First-principles data

Pb3CdTe4 (R-3m) by PBEsol -> G_Hill 19.28 GPa, VRH-averaged elastic modulus E 50.97 GPa, elastic stiffness coefficient c11 72.07 GPa, elastic stiffness coefficient c12 33.71 GPa, elastic stiffness coefficient c13 38.07 GPa
CaMgS2 (P4/mmm) by PBEsol -> mass density 2.657 g/cm3, avg. NN distance rNN 2.718 Å
cubic perovskite MgAgF3 by LDA -> atomic volume 11.3 A^3/atom
PtSi (#198) by PBE -> near-Fermi-level density of states (DOS, window half-width ≈ 0.2 eV) 0.239 states/eV per atom
Co2Rb2Si2O7 (#162) by PBE+U -> atomic volume 12.3 A^3/atom
ordered Ta0.5Nb0.5P (#8), (010)-plane biaxial strain: +1.6% by PBEsol -> strain energy 8.133 meV/atom, mean in-plane stress (negative in compression) 5.199 GPa
Al2SrGe2 (#164) by r²SCAN -> calculated band gap 0.00 eV
ordered ZnSn0.5Ge0.5O3 (#146) by PBE -> atomic volume 11.0 A^3/atom
cubic SnMg2 by AM05 -> incompressibility 43 GPa; vs expt.: bulk modulus 41.3 GPa (single crystal, from measured single-crystal elastic constants)
B4PAs2Sb (R3m) by PET-MAD-S 1.6 (machine-learned potential) -> lowest zone-center optical phonon frequency (negative if imaginary) 93.06 cm-1
RuSi (#194), at a pressure of 4.5 GPa by LDA -> near-Fermi-level density of states (DOS, window half-width ≈ 0.2 eV) 0.529 states/eV per atom
NiSc5Sb3 (#193) by PBE -> atomic volume 21.2 A^3/atom
Sr2BiNbO6 (I4/m), at 7.5 GPa by PBEsol -> cell parameter a 5.724 Å, lattice parameter c 8.469 Å, mass density 6.860 g/cm3, avg. NN distance rNN 2.109 Å, minimum first-shell distance around Sr 2.535 Å, longest Sr–neighbour distance in the first coordination sphere 2.535 Å
AgLaO3 (#221), at a pressure of 10 GPa by PBEsol -> near-Fermi-level density of states (DOS, window half-width ≈ 0.2 eV) 0.162 states/eV per atom
TaSbSe5 (#107) by MACE-MPA-0 (machine-learned potential) -> lowest zone-center optical phonon frequency (negative if imaginary) -40.59 cm-1
Hf3SiO8 (#148) by PBE -> calculated band gap 3.13 eV
RhMnGe (#189), -1% strain applied along the [1-100] axis by SevenNet-l3i5 (machine-learned potential) -> strain energy 0.527 meV/atom, uniaxial stress σ (positive in tension) -1.138 GPa
SnGe2 (#191) by GFN1-xTB (tight binding) -> atomic volume 17.9 A^3/atom
Pd2PtFe9 (#123) by PBEsol -> net spin moment 2.09 μB/atom
Pt6MnSi (#123) by PBEsol (remark: not the ground state) -> mass density 17.99 g/cm3, avg. NN distance rNN 2.721 Å, cell parameter a 3.869 Å, lattice parameter c 7.729 Å, average distance from the Mn site to its 12 nearest neighbors 2.747 Å
SiGe (P3m1), at 3 GPa by PBE -> lowest zone-center optical phonon frequency (negative if imaginary) 54.26 cm-1
BaSe3 (#113), -1.5% strain applied along the [100] axis by HSE06 -> calculated direct band gap 1.780 eV; vs expt.: unstrained BaSe3 (P-421m): smallest direct gap 1.7 eV (powder, optical absorption edge)
purple plague (Al2Au) (Fm-3m) by BLYP -> lowest zone-center optical phonon frequency (negative if imaginary) 208.0 cm-1
Sr2PbSnO6 (I4/m), at 6 GPa by AM05 -> atomic volume 13.6 A^3/atom
Sn2CuAg5 (#6), -0.5% strain applied along the [001] axis by RPBE -> near-Fermi-level density of states (DOS, window half-width ≈ 0.2 eV) 0.253 states/eV per atom
W2GeSiO8 (Pmmm), +2.25% shear strain between [001] and [100] by r²SCAN -> near-Fermi-level density of states (DOS, window half-width ≈ 0.4 eV) 0.307 states/eV per atom
Ga2InScO6 (#146), at a pressure of 12 GPa by PBE (remark: doubtful) -> harmonic mean of the directional hole effective masses 2.857 m_e
SnPb2Se3 (#139), at a pressure of 1 GPa by PBE -> atomic volume 28.6 A^3/atom
smithsonite (ZnCO3) (#167) by revPBE -> calculated band gap 3.55 eV
matlockite (PbFCl) (P4/nmm) by PET-OMAD-S (machine-learned potential) -> atomic volume 19.9 A^3/atom; vs expt.: volume 20.32 Å³/atom (diffraction)
Sb2SeTe2 (#160), uniaxial strain ∥ [1-100]: +1%, transverse dimensions constant by HSE06 -> calculated band gap 0.30 eV; vs expt.: unstrained Sb2SeTe2 (alloy, R-3m): band gap 0.38 eV (4.2 K, infrared transmission)
wurtzite AlN (P63mc), on the lattice of GaN by MS2 -> calculated band gap 3.53 eV; vs expt.: unstrained AlN (2H, P63mc): band gap 6.2 eV (direct)